Compound  Space group  Case  Method  Result  experiment
iseite (Mn2Mo3O8)  -  -  r2SCANh  formation energy from the elements -2.13 eV atom⁻¹  -
B2 ScRu  Pm-3m  -  HSE06 hybrid DFT  formation energy from the elements -0.66 eV atom⁻¹  formation enthalpy = -89 kJ/mol (powder, direct synthesis calorimetry)
cubic InP  F-43m  geometry from r2SCAN plus rVV10 nonlocal correlation  evGW0  theoretical energy gap 1.51 eV  band gap = 1.35 eV (300 K)
monoclinic GaTe  C2/m  -  HSE06+D3  Debye temperature T_D 201 K  Debye temperature = 158 K (monoclinic)
rock-salt TmAs  Fm-3m  -  BEEF-vdW  cell volume per atom 23.8 Å³ per atom  volume = 23.28 Å³/atom (diffraction)
paraelectric SbSI  Pnma  -  r2SCAN meta-GGA  atomization energy per atom 2.60 eV atom⁻¹  -
spinel ZnCr2S4  Fd-3m  -  HSE06 hybrid DFT  NAC-corrected ω_max at Γ 405 cm⁻¹  -
Ni2ZrAl  Fm-3m  -  r2SCAN-L  spin magnetic moment of Ni 0.00 Bohr magnetons  -
Ni2B  I4/mcm  -  GGA-PBEsol  formation energy from the elements -0.35 eV atom⁻¹  formation enthalpy = -0.22 eV/atom (tetragonal, 298 K)
KY(TeO3)2  Pnma  -  HSE06 hybrid DFT  a 13.717 Å; c lattice constant 8.868 Å  a = 13.563, b = 5.991, c = 8.56 Å (298 K, diffraction, on the paper's own axes)
Zr2SnC MAX phase  -  -  rVV10  cell volume per atom 18.5 Å³ per atom  -
La3Se4  I-43d  -  revTPSS  cell volume per atom 26.4 Å³ per atom  volume = 26.45 Å³/atom (diffraction)